When a (110)-oriented surface of MoRuVW in F-43m (film thickness 10.8 Å) is calculated with r2SCAN, the surface energy per unit area is 2.90 J m-2.
When a neutral silicon-site vacancy (VSi) (12-fold site) in C2MoSiTi2 in P3m1 (pure-element reservoirs, 48-atom supercell) is calculated with PET-OMat-S (machine-learned potential), the ΔE_f is 1.64 eV.
When Hf2P4ScY in P2/m is calculated with r2SCAN, the density of states N(E) averaged over approximately E_F ± 0.4 eV is 0.323 states/eV per atom.
We ran PBEsol on InSeTl in C2/m and found that its average volume per atom is 28.6 Å3/atom.
When a neutral F vacancy (site 1 of 2) in Li2PbF6 in R3 (36-atom cell, from the pure elements) is calculated with r2SCAN, the ΔE_f is 3.26 eV.
We ran vdW-DF-C09 on a (110)-oriented surface of AgBSe2 in I-42d (film thickness 10.0 Å) (remark: doubtful: it includes the strain energy of another functional's geometry) and found that its surface energy per unit area is 0.41 J m-2.
We ran HISS on Cd2Ge4Mn3Re3 in Cmmm and found that its theoretical E_g is 0.00 eV.
We ran PBEsol on Hf substituting for Rh in CsCl-type RhIn in Pm-3m (1 in 16) and found that its density of states N(E) averaged over approximately E_F ± 0.4 eV is 0.536 states/eV per atom.
When Ga2O7Si2 in C2/m is calculated with HSE06, the shortest interatomic distance d_min is 1.588 Å.
We ran LDA on a (100)-oriented surface of AgLaOSe in P4/nmm (film thickness 4.1 Å) (remark: doubtful: it includes the strain energy of another functional's geometry) and found that its surface energy per unit area is 0.83 J m-2.
We ran PBEsol on a (11-20)-oriented surface of Br6CdSbTl in P312 (film thickness 10.7 Å) and found that its ionisation energy is 6.48 eV.
We ran MACE-MPA-0 (machine-learned potential) on Pb substituting for Al in Ga5AlAs5Sb in Pm (1 in 4) and found that its substitutional energy is 1.44 eV.
We ran PET-OMat-S (machine-learned potential) on neutral silver on the gold site (AgAu) (site 4 of 5) in Ag3Au12Pd in P4/mmm (pure-element reservoirs, 32-atom supercell) and found that its ΔE_f is -0.08 eV.
We ran HISS on Fe2Pd5 in P-1 and found that its density of states N(E) averaged over approximately E_F ± 0.4 eV is 0.252 states/eV per atom, its spin polarization around the Fermi energy is -26.22 % and its highest spin magnetic moment among all atomic sites is 3.626 μ_B.
We ran r2SCAN on a (110)-oriented surface of AlAsInSb in Pmn2_1 (film thickness 7.5 Å) and found that its ionisation energy is 5.20 eV.
When N substituting for P (next to 1 Al and 3 Ga) in Ga4AlP2Sb3 in Cm (1 in 6) is calculated with r2SCAN, the substitutional energy is 1.67 eV.
When a neutral barium-site vacancy (VBa) (next to 3 Se and 4 Te) in BaSeTe in Imm2 (pure-element reservoirs, 36-atom supercell) is calculated with HSE06 (remark: doubtful: it includes the strain energy of another functional's geometry), the ΔE_f is 5.54 eV.
We ran vdW-DF3-opt1 on AlCoSi in F-43m and found that its density of states N(E) averaged over approximately E_F ± 0.4 eV is 0.645 states/eV per atom.
We ran PBEsol on InGaLu2O6 in C2/m (remark: doubtful) and found that its harmonic average of the effective mass of holes over crystal directions is 2.896 m₀.
We ran LAK on the (11-20) surface of Ge3SeTe2 in P3m1 (6.1 Å film) and found that its theoretical direct gap E_g,dir is 0.965 eV.
When Br5ClCsIrRb in Imm2 is calculated with HSE12, the net spin moment is 0.11 μB per atom.
When Fe2Mg in P6_3/mmc is calculated with MGGAC, the density of states N(E) averaged over approximately E_F ± 0.4 eV is 0.700 states/eV per atom, the spin polarization around the Fermi energy is -54.71 % and the highest spin magnetic moment among all atomic sites is 2.764 μ_B.
When a (100)-oriented surface of AsGeNb in P4/nmm (film thickness 8.9 Å) is calculated with LDA (remark: doubtful: it includes the strain energy of another functional's geometry), the surface energy per unit area is 1.83 J m-2.
We ran HSE06 on Pb substituting for Mo in wolframite-type MgMoO4 in P2/c (1 in 4) and found that its theoretical highest occupied to lowest unoccupied eigenvalue gap is 2.069 eV, its net spin magnetisation per cell is 2 μ_B and its highest spin magnetic moment among all atomic sites is 0.724 μ_B.
When Ag3AsO4 (P-43n) is measured, the optical gap is 1.55 eV (from a Tauc plot for direct transitions, at an unstated temperature, by diffuse reflectance, on a powder). When silver arsenate (Ag3AsO4) in R3c is calculated with PBEsol+D3 (remark: doubtful: the gap is so narrow that the bands may be crossed or inverted), the theoretical E_g is 0.12 eV.
We ran LDA on the (001) surface of Y2Pt2In3 in C2/m (20.3 Å film) and found that its work function Φ is 4.21 eV.
When a sheet of Hf2VS4Se2 in C2/m (2 layers) is calculated with rVV10, the net spin moment is 0.12 μB per atom.
When Al3Pd4Ti in R-3m is calculated with EAM (force field) (remark: without LO-TO splitting), the ω_max(Γ) is 231 cm-1.
When a niobium atom occupying a vanadium lattice site (Nb_V) (site 2 of 3) in Ba5O14V5 in P-3m1 (1-in-5 replacement) is calculated with AM05, the density of states N(E) averaged over approximately E_F ± 0.4 eV is 0.384 states/eV per atom, the spin polarization around the Fermi energy is 51.54 %, the net spin magnetisation per cell is 4.986 μ_B and the highest spin magnetic moment among all atomic sites is 1.628 μ_B.
When AlGa2Si3P3 in Cm is calculated with PET-OMat-S (machine-learned potential), the bulk modulus K is 80 GPa.
When a neutral lanthanum-site vacancy (VLa) in ordered LaAs0.5Sb0.5 in P6_3/mmc (supercell of 32 atoms) is calculated with PBEsol, the density of states N(E) averaged over approximately E_F ± 0.4 eV is 0.435 states/eV per atom.
In experiments on TaO2F (perovskite-type with empty A site, Pm-3m), the band gap is 4.1 eV (powder, diffuse reflectance). When TaO2F in Imma is calculated with HSE06, the theoretical largest energy gap near the Fermi level is 4.123 eV and the theoretical highest occupied to lowest unoccupied eigenvalue gap is 4.123 eV.